Task: estimate the HISS result for lead replacing gallium (Pb(Ga)) in monoclinic Ca3Ga2P4 (space group C2/c) (12.5% Pb doping) (remark: doubtful).
Answer: computed widest gap near the Fermi level 0.653 eV

Task: estimate the DFT-HSE06 result for a neutral promethium monovacancy (V(Pm)) in A-type promethium sesquioxide (supercell of 30 atoms) (remark: 4f levels left out; 4f moments left out).
Answer: computed widest gap near the Fermi level 3.720 eV, computed gap between filled and empty levels 1.233 eV, net spin moment of the cell 3 μB and largest spin moment on one atom 0.674 μB

Task: estimate the DFT-HSE06 result for hafnium replacing lanthanum (Hf(La)) in rhombohedral BaLaNO (space group R3m) (substituted fraction x = 1/7).
Answer: computed widest gap near the Fermi level 1.686 eV and computed gap between filled and empty levels 0.000 eV

When undoped ZrO2 (phase not stated) is measured, the band gap is 5.8 eV.
Q: What does DFT-HSE06 give for a neutral zirconium monovacancy (V(Zr)) (site 1 of 2) in monoclinic zirconium oxide (space group C2/m) (supercell of 36 atoms)?
A: The computed widest gap near the Fermi level is 2.503 eV, the computed gap between filled and empty levels is 1.402 eV, the net spin moment of the cell is 4 μB and the largest spin moment on one atom is 0.907 μB.

In the lab, undoped CaSnO3 (R-3) shows a band gap of 4.4 eV (powder, optical absorption).
Q: What does DFT-r2SCAN give for scandium replacing calcium (Sc(Ca)) in rhombohedral calcium tin oxide (space group R-3) (substituted fraction x = 1/14)?
A: The computed widest gap near the Fermi level is 3.652 eV and the computed gap between filled and empty levels is 0.000 eV.

Task: estimate the DFT-HSE06 result for lanthanum replacing calcium (La(Ca)) in orthorhombic BaCaZnSe3 (space group Cmcm) (substituted fraction x = 1/6).
Answer: computed widest gap near the Fermi level 2.616 eV and computed gap between filled and empty levels 0.000 eV

Task: estimate the TPSS result for germanium replacing arsenic (Ge(As)) (site 6 of 8) in monoclinic In3GaAl4As8 (space group Pm) (substituted fraction x = 1/16).
Answer: computed widest gap near the Fermi level 0.841 eV and computed gap between filled and empty levels 0.000 eV

Task: estimate the DFT (LDA) result for a neutral P vacancy in pyrite-type PtP2 (space group Pa-3) (24-atom cell) (remark: doubtful: the moment doesn't fit the electron count, so bands are partly filled on this k-mesh).
Answer: computed widest gap near the Fermi level 0.236 eV and computed gap between filled and empty levels 0.000 eV

Task: estimate the DFT-r2SCAN result for Cd6SSe2Te3 (space group P-4m2).
Answer: computed widest gap near the Fermi level 0.930 eV and computed gap between filled and empty levels 0.930 eV

Q: What does r2SCAN+D3(BJ)-ATM give for neutral interstitial fluorine (F(i)) in rhombohedral InGa5AlAs7 (space group R3m) (supercell of 42 atoms)?
A: The computed widest gap near the Fermi level is 0.703 eV and the computed gap between filled and empty levels is 0.000 eV.

Task: estimate the B3PW91 result for a neutral phosphorus monovacancy (V(P)) (site 2 of 4) in orthorhombic ordered AlP0.75As0.25 (space group Amm2) (supercell of 32 atoms) (remark: doubtful: the cells may be in different spin or electronic states, so their differences needn't come from the stated change).
Answer: computed widest gap near the Fermi level 1.219 eV, net spin moment of the cell 0.000 μB and largest spin moment on one atom 0.000 μB

Task: estimate the DFT-r2SCAN result for orthorhombic ReCl2Br2 (space group Immm).
Answer: computed widest gap near the Fermi level 1.213 eV and computed gap between filled and empty levels 1.213 eV

Task: estimate the DFT-HSE06 result for AgBO2 (space group I-42d).
Answer: computed widest gap near the Fermi level 2.882 eV and computed gap between filled and empty levels 2.882 eV

Task: estimate the DFT-HSE06 result for In4AlAs4Sb (space group I-4m2).
Answer: computed widest gap near the Fermi level 0.488 eV and computed gap between filled and empty levels 0.488 eV

Q: What does DFT-HSE06 give for LiCa3SbO6 (space group R-3c)?
A: The computed widest gap near the Fermi level is 5.510 eV and the computed gap between filled and empty levels is 5.510 eV.

Q: What does DFT-HSE06 give for Rb substituting for K (site 2 of 2) in K2NaNbO4 (space group I-4) (1 in 10)?
A: The computed widest gap near the Fermi level is 5.667 eV and the computed gap between filled and empty levels is 5.667 eV.

Task: estimate the DFT-r2SCAN result for rhenium replacing niobium (Re(Nb)) in monoclinic indium niobate (space group P2/c) (substituted fraction x = 1/4).
Answer: computed widest gap near the Fermi level 2.152 eV and computed gap between filled and empty levels 0.644 eV

Task: estimate the DFT-PBEsol result for As substituting for O (3-fold site) in Ca4Al6O13 (space group I-43m) (1 in 26) (remark: doubtful).
Answer: computed widest gap near the Fermi level 1.336 eV

Q: What does DFT-HSE06 give for a neutral In vacancy (site 2 of 2) in ZnIn2TiO6 (space group R3) (40-atom cell)?
A: The computed widest gap near the Fermi level is 1.801 eV, the computed gap between filled and empty levels is 1.792 eV, the net spin moment of the cell is 3 μB and the largest spin moment on one atom is 0.710 μB.

Task: estimate the r2SCANh result for Sr2AlGeAs (space group P-1).
Answer: computed widest gap near the Fermi level 0.724 eV and computed gap between filled and empty levels 0.724 eV

In the lab, Bi4Si3O12 (I-43d) shows an optical gap of 4.35 eV (single crystal, transmission cut-off wavelength).
Task: estimate the optB88-vdW result for eulytine (bismuth orthosilicate).
Answer: computed widest gap near the Fermi level 4.090 eV and computed gap between filled and empty levels 4.090 eV

Q: What does HSE06+D3(BJ) give for a neutral selenium-on-tin antisite (Se(Sn)) (site 3 of 3) in trigonal HfSn3S3Se5 (space group P3m1) (supercell of 36 atoms)?
A: The computed widest gap near the Fermi level is 0.986 eV and the computed gap between filled and empty levels is 0.986 eV.

In the lab, undoped GeSe2 (amorphous) shows an optical gap of 2.2 eV (optical absorption).
Q: What does r2SCAN+D3(BJ) give for indium replacing germanium (In(Ge)) in tetragonal germanium diselenide (space group I-42d) (substituted fraction x = 1/16)?
A: The computed widest gap near the Fermi level is 1.766 eV and the computed gap between filled and empty levels is 0.000 eV.

Task: estimate the PBEsol+D3 result for monoclinic Cd5Zn2S7 (space group Cm).
Answer: computed widest gap near the Fermi level 1.107 eV and computed gap between filled and empty levels 1.107 eV

Q: What does HSE06+D3(BJ) give for Br substituting for I in ICl (space group Cmcm) (1 in 16)?
A: The computed widest gap near the Fermi level is 2.566 eV and the computed gap between filled and empty levels is 2.566 eV.

As measured, undoped SnO2 (P42/mnm) has a band gap of 3.6 eV (0 K).
Q: What does DFT-HSE06 give for bromine replacing oxygen (Br(O)) in rutile stannic oxide (space group P42/mnm) (substituted fraction x = 1/16)?
A: The computed widest gap near the Fermi level is 1.816 eV and the computed gap between filled and empty levels is 0.000 eV.

Experiment gives undoped Ga2S3 (Cc) a band gap of 3.2 eV.
Task: estimate the DFT-HSE06 result for mercury replacing gallium (Hg(Ga)) (site 1 of 2) in monoclinic gallium sesquisulfide (space group Cc) (substituted fraction x = 1/16).
Answer: computed widest gap near the Fermi level 2.186 eV, computed gap between filled and empty levels 0.576 eV, net spin moment of the cell 1 μB and largest spin moment on one atom 0.447 μB

Q: What does HLE16 give for a neutral zinc-on-cadmium antisite (Zn(Cd)) in rhombohedral CdZn5S5Se (space group R3) (supercell of 48 atoms)?
A: The computed widest gap near the Fermi level is 3.234 eV and the computed gap between filled and empty levels is 3.234 eV.

Q: What does B3LYP give for lead replacing indium (Pb(In)) in monoclinic LiInSi2O6 (space group C2/c) (substituted fraction x = 1/4)?
A: The computed widest gap near the Fermi level is 2.728 eV, the computed gap between filled and empty levels is 1.538 eV, the net spin moment of the cell is 1 μB and the largest spin moment on one atom is 0.310 μB.

Q: What does DFT-HSE06 give for aluminum replacing tin (Al(Sn)) in orthorhombic In2SnTeO8 (space group Cmmm) (substituted fraction x = 1/4)?
A: The computed widest gap near the Fermi level is 1.794 eV, the computed gap between filled and empty levels is 0.506 eV, the net spin moment of the cell is 1 μB and the largest spin moment on one atom is 0.296 μB.

Q: What does DFT-PBEsol give for cubic double perovskite strontium aluminum niobate?
A: The computed widest gap near the Fermi level is 3.059 eV and the computed gap between filled and empty levels is 3.059 eV.

Task: estimate the DFT-r2SCAN result for monoclinic Cs4Sb2O5 (space group Cm).
Answer: computed widest gap near the Fermi level 3.140 eV and computed gap between filled and empty levels 3.140 eV